{"formula": "fcc Cs", "xc": "rVV10", "lattice parameter a [Å]": 7.400}
{"formula": "ilmenite-type CoTiO3", "xc": "HSE06+D3", "remark": "D3 may have made this false", "highest zone-center phonon frequency with LO-TO splitting [1/cm]": 790}
{"formula": "RbCoF3", "sg": "Pm-3m, #221", "xc": "r2SCAN+rVV10", "remark": "with PBEsol+U's ε∞", "highest zone-center phonon frequency with LO-TO splitting [1/cm]": 482}
{"formula": "YSi2", "sg": "P6/mmm, #191", "xc": "revTPSS", "lattice parameter a [Å]": 4.064, "c lattice constant [Å]": 3.920, "experiment": "a = 3.85, c = 4.14 Å (diffraction)"}
{"formula": "FeGa3", "sg": "P42/mnm, #136", "xc": "hybrid DFT (HSE06)", "lattice parameter a [Å]": 6.188, "c lattice constant [Å]": 6.461, "experiment": "a = 6.263, c = 6.556 Å (tP16)"}
{"formula": "cubic perovskite TlMnCl3", "xc": "r2SCAN0", "second-order elastic constant C33 [GPa]": 69.2, "second-order elastic constant C44 [GPa]": 17.7, "second-order elastic constant C66 [GPa]": 17.7}
{"formula": "perovskite KMgF3", "sg": "Pm-3m, #221", "xc": "DFT (PBEsol)", "second-order elastic constant C33 [GPa]": 138, "second-order elastic constant C44 [GPa]": 45.2, "second-order elastic constant C66 [GPa]": 45.2, "experiment": "C44 = 50 GPa (298 K, ultrasonic pulse superposition)"}
{"formula": "CsSbS2", "sg": "P21/c", "case": "on the r2SCAN+rVV10 structure", "xc": "r2SCAN0", "calculated lowest direct bandgap [eV]": 3.66}
{"formula": "D022 VNi3", "xc": "DFT (PBE)", "volume [Å3/atom]": 11, "experiment": "volume = 11.14 Å³/atom (diffraction)"}
{"formula": "KZn4(BO3)3", "sg": "P2/c", "xc": "vdW-DF-cx", "calculated lowest direct bandgap [eV]": 2.96}
{"formula": "olivine LiMnPO4", "case": "structure from r2SCAN relaxation", "xc": "hybrid DFT (HSE06)", "remark": "on the structure from r²SCAN", "ion-clamped dielectric constant": 2.80}
{"formula": "wurtzite GaN", "xc": "DFT (PBEsol)", "remark": "the highest of several in any direction", "Γ-point LO phonon wavenumber [1/cm]": 717, "experiment": "zone-centre LO phonon = 735 cm⁻¹ (wurtzite, 298 K, A1, Raman)"}
{"formula": "orthoferrite TmFeO3", "xc": "revPBE", "remark": "of the electrons alone, at long wavelengths", "index of refraction (n)": 3.25, "birefringence": 0.192}
{"formula": "Tl2Te3", "sg": "Cc", "case": "on the r2SCAN+rVV10 structure", "xc": "LC-ωPBE", "calculated lowest direct bandgap [eV]": 4.98, "experiment": "Tl2Te3 (C2/c): band gap = 0.7 eV"}
{"formula": "TiCl4", "sg": "P21/c, #14", "xc": "BLYP", "remark": "it relaxed far from the starting structure", "E_f [eV atom⁻¹]": -1.8}
{"formula": "type-I clathrate Ba4Cu3Ge20", "xc": "optB88-vdW", "lattice parameter a [Å]": 10.781, "experiment": "a = 10.676 Å (diffraction)"}